DFT results

* rock-salt tin monoselenide (Fm-3m), (110) face, t_film = 4.2 Å: DFT (LDA) electron affinity 3.95 eV [measured: SnSe (orthorhombic (GeS-type, Pnma)): electron affinity = 4.03 eV ((100) face, photoemission plus optical absorption)]
* α-lead(II) fluoride (Pnma), (001) face, t_film = 11.7 Å: DFT-PBE electron affinity 2.15 eV
* Al5PAs4 (Imm2), (100) surface, 6.0 Å film: HSE06@PBE electron affinity 4.88 eV
* sphalerite zinc selenide, (110) face, t_film = 6.0 Å: DFT-PBE electron affinity 3.51 eV [measured: electron affinity = 4.12 eV ((110) face, photoemission ionisation energy minus band gap)]
* InAlSeTe, sheet: AM05 (remark: doubtful) electron affinity 4.17 eV
* CaZn2As2 (P-3m1), (10-11) surface, 9.7 Å film: DFT-PBE electron affinity 3.88 eV
* rock-salt barium selenide, (110) face, t_film = 13.9 Å: DFT-PBE electron affinity 2.19 eV [measured: BaSe (cubic, Fm-3m): electron affinity = 0.95 eV (298 K)]
* rutile hafnia, (001) face, t_film = 6.4 Å: DFT-PBEsol electron affinity 2.31 eV [measured: HfO2 (phase not stated): electron affinity = 2.7 eV]
* ZrSiC2 (R3m), (11-20) surface, 9.9 Å film: hybrid DFT (HSE06) electron affinity 2.51 eV
* AsSSe2Tl3 (Cm), (010) face, t_film = 9.6 Å: WC electron affinity 3.28 eV
* chromium(III) fluoride (R-3c), (10-10) face, t_film = 4.3 Å: DFT (r2SCAN) electron affinity 5.78 eV
* bismuth(III) sulfide (R-3m), two-dimensional crystal, 1L: r²SCAN+D3(BJ) electron affinity 5.19 eV
* C (Fd-3m), (110) surface, 3.8 Å film, hydrogen-capped: r²SCAN+D3(BJ)-ATM electron affinity 0.70 eV
* 1T-hafnium disulfide, two-dimensional crystal, 2-layer stack: DFT-PBE electron affinity 5.16 eV
* orthorhombic silver aluminate, (010) face, t_film = 10.3 Å: LAK electron affinity 4.83 eV
* CdMgO3Zn (Cm), (010) face, t_film = 5.0 Å: DFT-PBE electron affinity 3.98 eV